Simulation summary

We ran PBE on Zn3P2O8 (C2/c) (-2.4% uniaxial strain along [001]) and found that its E_strained − E_unstrained is 1.121 meV atom⁻¹ and its σ (uniaxial, tension positive) is -0.813 GPa.
When orthorhombic As4B2Ba3 (P2_12_12_1) ((010) biaxial strain, ε = +1%) is calculated with PBEsol, the a-axis length is 4.814 Å, the b-axis length is 13.39 Å, the c-axis length is 17.06 Å, the mass density is 4.429 g cm⁻³, the average nearest-neighbour interatomic distance is 2.303 Å and the minimum first-shell coordination distance d_min of As is 1.861 Å.
When Pb5S3Se2 (R-3m) (+4.5% biaxial strain in the (0001) plane) is calculated with PBEsol, the mean atomic volume is 27.6 Å³/atom.
We ran r2SCAN on cubic CCu3Hg (Pm-3m) ((001) biaxial strain, ε = -2.4%) and found that its near-Fermi-level density of states (DOS, window half-width ≈ 0.2 eV) is 0.278 states/eV per atom.
We ran SCAN on cubic Laves phase Au2Pb ((110) biaxial strain, ε = +3.6%) and found that its mean atomic volume is 21.7 Å³/atom. In experiments on unstrained Au2Pb (Fd-3m), the volume is 20.75 Å³/atom (diffraction).
We ran LDA on orthorhombic GeSi (Iba2) and found that its theoretical energy gap is 0.00 eV. Measurements on Si0.5Ge0.5 (alloy, amorphous) find an optical gap of 1.45 eV (film, hydrogenated a-Si,Ge:H, about 50 at.% Ge, glow discharge, Tauc plot).
When orthorhombic NiPd (Pmmn) (ferromagnetic) is calculated with PBE, the near-Fermi-level density of states (DOS, window half-width ≈ 0.4 eV) is 1.510 states/eV per atom, the spin polarization ratio near the Fermi energy is -63.24 % and the maximum local spin moment is 0.821 μB.
When Mn2OSe (P-4m2) (+2% biaxial strain in the (001) plane, other dimensions held) is calculated with rVV10+U, the net magnetic moment μ is 0.00 Bohr magnetons per atom.
We ran GFN1-xTB (tight binding) on Ti4FeS8 (C2/m) (at 5 GPa) (remark: doubtful: it relaxed to a cell whose proportions differ from the given one's by over 8%) and found that its near-Fermi-level density of states (DOS, window half-width ≈ 0.4 eV) is 1.697 states/eV per atom.
We ran PBEsol on tetragonal Ba2CaO6W (I4/m) ((110) biaxial strain, ε = +1.2%) (remark: doubtful) and found that its electron effective mass m* is 0.83 m₀.
We ran PBE on rhombohedral Cu2DyInNi3 (R-3m) and found that its mean atomic volume is 14.9 Å³/atom.
When cubic AuFe2Ga (Fm-3m) is calculated with PBEsol, the net magnetic moment μ is 1.11 Bohr magnetons per atom.